tetragonal Ga<sub>2</sub>BiSb [P-4m2, no. 115] was studied in DFT-r2SCAN, where its volume equals 30 Å³/atom.

Within PET-OMAD-S+D3(BJ) (machine-learned potential), rhombohedral AlCl₃ [#148] is found to have a volume of 21 Å³/atom. Experiment gives AlCl3 (C2/m) a volume of 22.09 Å³/atom (diffraction).

orthorhombic ScIrGa [Pnma, no. 62] was studied in PET-MAD-S 1.6 (machine-learned potential), where its volume equals 17 Å³/atom.

orthorhombic Ti<sub>2</sub>RuFe<sub>2</sub>IrZnGa [I2<sub>1</sub>2<sub>1</sub>2<sub>1</sub>, no. 24] was studied in DFT-PBEsol, where its volume equals 13 Å³/atom.

RbSe [P-62m] was studied in SevenNet-0+D3(BJ) (machine-learned potential), where its volume equals 38 Å³/atom.

orthorhombic Ta<sub>4</sub>ReMo<sub>2</sub>Ir [Pmmm, no. 47] was studied in DFT-PBEsol, where its volume equals 16 Å³/atom.

Within rMS-RPBEl, tetragonal Ag<sub>2</sub>BiSbF<sub>8</sub> [I4/mmm, no. 139] is found to have a volume of 16 Å³/atom.

orthorhombic AlIn<sub>2</sub>As<sub>3</sub> [Cmc2<sub>1</sub>, no. 36] was studied in DFT-PBEsol, where its volume equals 26 Å³/atom.

CsKCa2Sb2 [P4mm] was studied in DFT-HSE06, where its volume equals 42 Å³/atom.

Pt4S3Se5 [Cm] was studied in rVV10, where its volume equals 21 Å³/atom.

Within MACE-MPA-0 (machine-learned potential), monoclinic ordered BaAgCuSe<sub>0.5</sub>S<sub>1.5</sub> [Cm, no. 8] is found to have a volume of 24 Å³/atom.

Within PET-OMat-S (machine-learned potential), orthorhombic Y<sub>6</sub>Ni<sub>6</sub>AlGa<sub>2</sub> [Immm, no. 71] is found to have a volume of 19 Å³/atom.

Within PET-MAD-S 1.6 (machine-learned potential), orthorhombic Sc<sub>2</sub>Se<sub>3</sub> [Fddd, no. 70] is found to have a volume of 24 Å³/atom.

Within DFT-PBEsol, trigonal V<sub>2</sub>CoNi<sub>2</sub>Si<sub>4</sub> [P3m1, no. 156] is found to have a volume of 13 Å³/atom.

tetragonal ordered Na<sub>0.75</sub>Li<sub>0.25</sub>BeSb [I4mm, no. 107] was studied in PET-OMAD-S (machine-learned potential), where its volume equals 20 Å³/atom.

monoclinic CaAgCu<sub>3</sub>Ni [Cm, no. 8] was studied in DFT-PBEsol, where its volume equals 14 Å³/atom.